Simulation summary

Task: estimate the PBE+D3 result for Sn3C2Ge (No. 44).
Answer: formation enthalpy 0.79 eV per atom

Task: estimate the HSE06 result for SnO2 (No. 137).
Answer: calculated band-gap energy 2.27 eV
When SnO2 (rutile, P42/mnm) is measured, the band gap is 3.8 eV (powder, UV-vis-NIR diffuse reflectance).

Task: estimate the PBE result for AsNbO4 (No. 65).
Answer: calculated band-gap energy 0.35 eV

Q: What does revPBE give for bcc Ti (remark: doubtful: the cell is unstable against strain in DFT)?
A: The elastic stiffness coefficient c11 is 93.19 GPa and the elastic stiffness coefficient c12 is 113.4 GPa.

Q: What does PBEsol give for ScBi2AlO6 (No. 146) ((0001)-plane biaxial strain: +2%)?
A: The calculated smallest valence-to-conduction band gap at the same k-point is 2.933 eV.

Q: What does PBEsol give for SnS2 (No. 122) (remark: without LO-TO splitting)?
A: The ω_max(Γ) is 347 cm-1.
Experimentally, SnS2 (P-3m1) has a highest zone-centre phonon of 339 cm⁻¹ (single crystal, room-temperature far-infrared reflectivity).

Task: estimate the PBEsol result for EuAg3Au2 (No. 65).
Answer: lattice parameter a 5.553 Å, unit-cell parameter b 9.551 Å, lattice parameter c 4.581 Å, crystallographic density D_x 11.89 g/cc and average nearest-neighbour interatomic distance 2.841 Å

Q: What does PBE give for GaAl5N6 (No. 157) ((11-20)-plane biaxial strain: +2%)?
A: The static dielectric constant is 9.4.

Task: estimate the PBEsol result for MgAl (No. 227).
Answer: mean atomic volume 19.0 A^3/atom

Q: What does SevenNet-0 (machine-learned potential) give for K2TiMoO6 (No. 38)?
A: The mean atomic volume is 13.4 A^3/atom.

Task: estimate the LDA result for InGa2AlO6 (R3) (-2.25% uniaxial strain along [1-100]).
Answer: mean atomic volume 9.8 A^3/atom

Task: estimate the GFN1-xTB (tight binding) result for ZrMoS4 (No. 187) (under uniaxial strain of +0.8% in the [0001] direction) (remark: doubtful: it relaxed to a cell whose proportions differ from the given one's by over 8%).
Answer: mean atomic volume 19.6 A^3/atom